DFT results

| Crystal | Space group | Case | measured | Theory | Result |
|---|---|---|---|---|---|
| CaF2 | No. 225 | temperature: 300 | thermal conductivity 10 W/(m K) (295 K) | Boltzmann equation in PET-MAD, on a structure that the potential relaxed and DFT didn't | isotropic average of the lattice thermal conductivity κl at 300 K from MLP-based BTE calculations 8.97 W m⁻¹ K⁻¹; lattice thermal conductivity along the most conductive direction at 300 K from the Boltzmann transport equation with a machine-learned potential 8.97 W m⁻¹ K⁻¹; lattice thermal conductivity along the least conductive direction at 300 K (BTE, machine-learned potential) 8.97 W m⁻¹ K⁻¹; MLIP-based Boltzmann-transport lattice thermal conductivity anisotropy (highest/lowest direction) at 300 K 1.00; average isotopically pure lattice thermal conductivity at 300 K (BTE, machine-learning potential) 9.01 W m⁻¹ K⁻¹; phonon ⟨Γ/ω⟩ at 300 K (MLIP, BTE) 3.28 % |
| Sn4Se4Br | No. 87 | - | - | r²SCAN+rVV10, from the Fermi surface | average Drude plasma frequency 3.02 eV |